Calculated properties

## Li2TiF6 (P42/mnm)
r2SCAN meta-GGA results
volume: 10.5 Å³ per atom
experiment: volume = 10.64 Å³/atom (diffraction)

## Pb3NiF4 (P-43m)
r2SCAN+U results
volume: 18.4 Å³ per atom